Calculated properties

crystal & space group & system & theory & volume [Å³/atom] & experimental value \\
\hline
chalcostibite copper antimony disulfide & - & - & PET-MAD-S 1.6 (machine-learned potential) & 20.9 & volume = 20.70 Å³/atom (diffraction) \\
MgCuP & P$\bar{6}$2m & - & DFT-HSE06 & 14.8 & - \\
rock-salt CsBr & Fm-3m & - & DFT (LDA) & 43.4 & - \\
Ti$_3$MoC$_4$ & R$\bar{3}$m & - & HSE12+SOC & 9.9 & - \\
LaTaO$_4$ (lanthanum tantalate) & I4$_1$/a & +1.2% biaxial strain in the (001) plane & PET-OMat-S (machine-learned potential) & 14.6 & unstrained LaTaO4 (Cmc21): volume = 13.63 Å³/atom (diffraction) \\
CaFe$_2$I$_6$ & C2/m & - & rVV10 & 34.8 & - \\
InGaAl2P3As & Cm & - & DFT-PBEsol & 22.1 & - \\
Hf$_2$ZrTa$_3$Mn$_6$ & Cmmm & - & SevenNet-l3i5 (machine-learned potential) & 15.4 & - \\
ordered Si$_{0.5}$Ge$_{0.5}$ & Pmma & at 2 GPa & DFT-PBEsol & 20.8 & - \\
ordered PtS$_{0.5}$SeTe$_{0.5}$ & P3m1 & - & rVV10 & 22.2 & - \\
LuScAs2O8 & I-4m2 & - & DFT (LDA) & 11.8 & - \\
ScAg2Sb & P4/mmm & - & OFR2 & 19.7 & - \\
LaK2RbBr6 & R3, rhombohedral & +0.5% biaxial strain in the (0001) plane & DFT (LDA) & 37.4 & - \\
ordered PbGe$_{0.5}$Si$_{0.5}$S$_4$ & C2/m & - & DFT-HSE06 & 21.7 & - \\
ordered K$_{0.5}$Li$_{0.5}$AlSi & P4mm & - & DFT (LDA) & 21.7 & - \\
ordered Cd$_{0.75}$Hg$_{0.25}$S$_{0.25}$Te$_{0.75}$ & P3m1 & - & DFT-HSE06 & 32.8 & - \\